First-principles data

## Sr24HfTi7O40 in I-4m2
r2SCANh results
E_form: -3.2 eV per atom

## tetragonal scheelite TaTbO4
DFT-HSE06 results
remark: 4f levels left out
theoretical band gap: 6.1 eV
measured: TaTbO4 (C2/c): band gap 4.0 eV (optical transmittance)

## Dy3NSe3 in Pnma, (100) slab
r2SCAN+D4 results
surface energy per unit area: 0.5 J m-2

## TiMgN2 in I-42d
DFT-HSE06 results
theoretical band gap: 3.3 eV

## Ba2(O2)F2 in C2/m, (20-1) surface
DFT-r2SCAN results
ionization potential (IP): 4.7 eV

## MgB4 in Pnma, (210) slab
the study of adsorption in HSE06 (starting from r2SCAN's structures) results
ΔE_O* (HSE06): -1.89 eV
ΔE_S* (HSE06): -1.60 eV
ΔΔE_ads(O − S) from HSE06 hybrid DFT: -0.29 eV

## Cr7Ca8AsF40 in P-1
r2SCAN+U results
density: 3.14 g/cm³
energy relative to competing phases: 34 meV/atom

## Ti5Ru6Al in Immm
DFT-r2SCAN results
rigidity modulus: 117 GPa
tensile modulus: 301 GPa

## Li2GeO3 in Cmc21
DFT-HSE06 results
theoretical direct gap E_g^dir: 5.65 eV
theoretical fundamental gap including spin–orbit effects: 5.60 eV
measured: optical gap 6.0 eV

## VS in P63/mmc, Li_i center
DFT-r2SCAN results
remark: may include the filling of a band
binding energy of an extra lithium atom to the host lattice: -1.53 eV
voltage on addition of one Li atom: -1.53 V

## γ-Ge3N4 in Fd-3m
derived from HSE06, and from the study of doping limits (r2SCAN, against HSE06's band edges) results
energy difference between the n-type and p-type doping limits: 3.11 eV

## LaNb(PO4)2(SO4) in Cc, (11-1) surface
r2SCAN+rVV10 results
remark: may be polar
surface energy per unit area: 0.8 J m-2

## La2NiGa in P21/m, interstitial B
DFT-r2SCAN results
binding energy of an extra boron atom to the host lattice: -0.35 eV
change in cell volume induced by one extra boron atom: 11.3 Å³
net cell magnetic moment change ΔM for one added B atom: 0.00 μB

## Ti2Sc2N3 in C2/m, (001) slab
DFT-r2SCAN results
surface energy per unit area: 2.2 J m-2

## Zn7Ni5Y in Imm2
DFT-r2SCAN results
E_form: -0.3 eV per atom

## CeIn2Bi in P4/mmm
DFT-r2SCAN results
remark: the magnetic order is undecided
maximum on-site magnetic moment: 1.06 μB
saturation magnetization: 0.00 T
abs((N_↑ − N_↓)/(N_↑ + N_↓)) at E_F: 0.00 %